{"formula": "trigonal LiNbO3", "xc": "PBEsol", "hole effective mass m_h* harmonically averaged over directions [m₀]": 1.859}
{"formula": "HfZrSiGeO8", "sg": "I-4", "case": "superlattice with a 1 + 1 repeat", "xc": "PBEsol", "remark": "doubtful", "hole effective mass m_h* harmonically averaged over directions [m₀]": 1.452}
{"formula": "HfTiO4", "sg": "P21212", "xc": "PBEsol", "remark": "doubtful", "hole effective mass m_h* harmonically averaged over directions [m₀]": 2.162}
{"formula": "rock-salt BaTe", "sg": "Fm-3m", "xc": "PBE", "hole effective mass m_h* harmonically averaged over directions [m₀]": 0.388}
{"formula": "calcite-type AlBO3", "sg": "R-3c", "xc": "PBE", "hole effective mass m_h* harmonically averaged over directions [m₀]": 1.284}
{"formula": "InGaAl2P4", "sg": "Pm", "case": "1 + 1 superlattice", "xc": "PBEsol", "hole effective mass m_h* harmonically averaged over directions [m₀]": 0.343}
{"formula": "Cs2SnGeI4Br2", "sg": "Pmmm", "case": "superlattice with a 1 + 1 repeat", "xc": "PBEsol", "hole effective mass m_h* harmonically averaged over directions [m₀]": 0.321}
{"formula": "CdMgZn2Se2S2", "sg": "P3m1", "case": "superlattice with a 4 + 4 repeat", "xc": "PBEsol", "hole effective mass m_h* harmonically averaged over directions [m₀]": 0.394}
{"formula": "wurtzite MgO", "sg": "P63mc", "xc": "PBE", "hole effective mass m_h* harmonically averaged over directions [m₀]": 1.010}
{"formula": "wurtzite MgSe", "xc": "r²SCAN", "hole effective mass m_h* harmonically averaged over directions [m₀]": 0.556}
{"formula": "Ge2SnSiO8", "sg": "P1", "case": "superlattice with a 2 + 2 repeat", "xc": "RPBE", "hole effective mass m_h* harmonically averaged over directions [m₀]": 3.810}
{"formula": "2H-WSe2", "sg": "P63/mmc", "xc": "revPBE", "hole effective mass m_h* harmonically averaged over directions [m₀]": 0.802, "measured": "WSe2 (2H (Bernal-stacked) bilayer, P63/mmc): hole mass 0.38 m_e (few layers, 2 layers, scanning SET compressibility)"}
{"formula": "ScGaIn2O6", "sg": "P-3m1", "case": "superlattice with a 2 + 2 repeat", "xc": "PBEsol", "remark": "doubtful", "hole effective mass m_h* harmonically averaged over directions [m₀]": 2.086}
{"formula": "Sn4SSeTe2", "sg": "Pm", "xc": "rev-vdW-DF2", "hole effective mass m_h* harmonically averaged over directions [m₀]": 0.181}
{"formula": "Mo2W2S4Se3Te", "sg": "Pm", "case": "superlattice with a 1 + 1 repeat", "xc": "rSCAN", "hole effective mass m_h* harmonically averaged over directions [m₀]": 0.858}
{"formula": "AgAlSeS", "sg": "I212121", "case": "superlattice with a 1 + 1 repeat", "xc": "PBEsol", "remark": "doubtful", "hole effective mass m_h* harmonically averaged over directions [m₀]": 0.527}